First-principles data

## SC16 gallium arsenide
PET-MAD-S 1.6 (machine-learned potential) results
cell volume per atom: 21 Å³/atom
experiment: GaAs (F-43m): volume = 22.59 Å³/atom (diffraction)